{"formula": "Ru₆AlSi (ruthenium aluminum silicide)", "sg": "No. 123", "xc": "DFT-PBEsol", "lowest optical-branch frequency at the BZ center (negative for an imaginary mode) [cm^-1]": -48.69}
{"formula": "PbPtN (lead platinum nitride)", "sg": "No. 131", "xc": "LAK", "heat of formation [eV per atom]": 0.2}
{"formula": "intermetallic Mn₂W₇", "sg": "No. 164", "xc": "PET-OMat-S (machine-learned potential)", "Voigt–Reuss–Hill shear modulus [GPa]": 111.0, "Hill-averaged Young's modulus [GPa]": 290.5, "C11 [GPa]": 405.6, "C12 [GPa]": 178.7, "C13 [GPa]": 172.7, "C33 [GPa]": 423.2}
{"formula": "intermetallic VMnAl₂", "sg": "No. 123", "xc": "DFT (LDA)", "orbital magnetic moment μL of the most magnetic species [Bohr magnetons]": 0.037, "Poisson's ratio (Voigt–Reuss–Hill average)": 0.287, "longitudinal wave velocity of the polycrystalline aggregate [km s⁻¹]": 7.184, "speed of sound (shear waves, polycrystal) [km s⁻¹]": 3.929, "Debye temperature derived from elastic moduli [K]": 556.8}
{"formula": "Ta3WB3", "sg": "R3m", "xc": "DFT-r2SCAN", "cell parameter a [Å]": 3.216, "c-axis lattice parameter [Å]": 30.23, "mass density [g/cm³]": 13.96, "⟨dNN⟩ [Å]": 2.231, "shortest B–neighbor distance in the first coordination shell [Å]": 2.204, "longest B bond length in the first coordination shell [Å]": 2.462}
{"formula": "PdNi3Au3In3", "sg": "P3m1", "xc": "AM05", "remark": "doubtful: it includes the strain energy of another functional's geometry", "heat of formation [eV per atom]": 0.0}
{"formula": "PbZnOTe", "sg": "No. 186", "xc": "DFT-PBEsol", "εs": 27}
{"formula": "intermetallic Ta₂Co", "sg": "No. 140", "case": "-1% biaxial strain in the (110) plane", "xc": "PET-MAD-S 1.6 (machine-learned potential)", "atomic volume [Å³/atom]": 15, "measured": "unstrained Ta2Co (I4/mcm): volume 15.49 Å³/atom (diffraction)"}
{"formula": "C8H4As2", "sg": "P21/c", "case": "at 4 GPa", "xc": "HSE06+D3", "remark": "without LO-TO splitting", "maximum zone-center phonon frequency (no LO-TO splitting) [cm^-1]": 3220}
{"formula": "intermetallic Ag₁₂Al₅Zn", "sg": "No. 189", "xc": "MACE-MPA-0 (machine-learned potential)", "C44 [GPa]": 28.02, "Poisson's ratio (Voigt–Reuss–Hill average)": 0.337, "longitudinal wave velocity of the polycrystalline aggregate [km s⁻¹]": 3.989, "speed of sound (shear waves, polycrystal) [km s⁻¹]": 1.980, "Debye temperature derived from elastic moduli [K]": 258.2}
{"formula": "SrNiPdGaSi", "sg": "No. 28", "xc": "DFT-r2SCAN", "mean density of states in a window of roughly ±0.4 eV centred on EF [states/eV per atom]": 0.578}
{"formula": "MgGa₂GeN₄", "sg": "No. 25", "xc": "DFT (LDA)", "remark": "doubtful", "directionally averaged hole effective mass (harmonic mean) [mₑ]": 1.210}
{"formula": "CuGa₄MnSe₈ (copper gallium manganese selenide)", "sg": "No. 160", "xc": "r²SCAN+rVV10", "mean density of states in a window of roughly ±0.4 eV centred on EF [states/eV per atom]": 0.168, "spin polarization near the Fermi level [%]": 77.76, "highest spin magnetic moment among all atomic sites [Bohr magnetons]": 4.048}
{"formula": "ZrMo₃S₈ (zirconium molybdenum sulfide)", "sg": "No. 44", "case": "+2% biaxial strain in the (010) plane", "xc": "r²SCAN+D3(BJ)", "remark": "doubtful: the average over energy may be far from the value at the Fermi level itself, and can even change the other way", "mean density of states in a window of roughly ±0.4 eV centred on EF [states/eV per atom]": 0.284}
{"formula": "LuSe₅ (lutetium selenide)", "sg": "No. 63", "case": "+3% biaxial strain in the (010) plane", "xc": "r²SCAN+D3(BJ)", "longest Se bond length in the first coordination shell [Å]": 3.020, "out-of-plane strain ε⊥ for the (010) orientation [%]": -2.674}
{"formula": "Pb₂Si₃O₈", "sg": "No. 12", "xc": "vdW-DF", "calculated minimum direct band gap [eV]": 3.397}